TlAlI4 [P21/m] by r²SCAN+rVV10 => net magnetic moment 0.00 μB/atom
Sm$_2$Al$_2$O$_5$(OH) [Cm], nonmagnetic calculation by r²SCAN => formation energy -2.95 eV/atom
Mg$_2$FeH$_6$ [Fm-3m] by r²SCAN => volume 7.1 Å³/atom; vs experiment: volume = 7.38 Å³/atom (diffraction)
Sn$_2$TeO$_7$ [C222$_1$] by r²SCAN+rVV10 => volume 11.6 Å³/atom